formula & space group & theory & remark & result & expt. \\
\hline
SrCaPd2H4 & P4mm & r2SCAN & - & plasma energy in r2SCAN 4.12 eV; resistivity at 300 K of a square wire 8 nm wide in r2SCAN 11.1 μΩ cm; phonon-limited resistivity at 77 K by Ziman's formula in r2SCAN 1.41 μΩ cm; rise of the phonon-limited resistivity with temperature at 300 K 0.51 % per K; Drude lifetime of the electrons at 300 K in r2SCAN 27.7 fs; ratio of the highest to the lowest resistivity by direction in r2SCAN 119.28 & - \\
AlCuTi & Imma & r2SCAN & - & magnetic moment 0.44 μB per atom & - \\
Au$_2$La & I4/mmm & r2SCAN+rVV10 & - & calculated band gap 0.00 eV & - \\
As$_3$KNi$_3$OY & P4/nmm & r2SCAN, from the Fermi surface & - & mean plasma frequency 4.33 eV & - \\
KAsBr6 & R-3 & r2SCAN+rVV10 & - & formation energy -0.65 eV per atom & - \\
AcAsBiMg & I4/mmm & r2SCAN+rVV10, for the best-conducting or the mean polarisation & above a zero of ε1 at 2.16 eV that is too damped to count & energy of the lowest plasmon for the best-conducting or the mean polarisation 12.64 eV & - \\
GeO$_2$ (germanium dioxide) & R3 & HSE06 & - & calculated least direct gap 5.90 eV & GeO2 (rutile, P42/mnm): band gap 4.68 eV (10 K, optical absorption) \\
C$_4$CaLu & C2/m & r2SCAN & - & calculated band gap 0.00 eV & - \\
CaGa2N2 & P63/mmc & HSE06 with spin-orbit coupling where it matters & - & electron effective mass 0.22 electron masses & - \\
AcCsGeTe$_4$ & P2$_1$ & r2SCAN+rVV10 & - & depth of the polar well 5.9 meV per atom; barrier to reversing the polarisation 5.9 meV per atom & - \\
wurtzite lithium fluoride & - & r2SCAN & without LO-TO splitting & highest zone-center phonon 547 cm⁻¹ & LiF (Fm-3m): highest zone-centre phonon 305.2 cm⁻¹ \\
ScTeCl & Pmmn & an independent-particle absorption spectrum (r2SCAN+D4, shifted to HSE06's gap) & - & electronic permittivity by independent particles 6.93; long-wave birefringence by independent particles 0.560; long-wave refractive index by independent particles 2.63; calculated height of the onset of absorption above the band gap 0.55 eV & - \\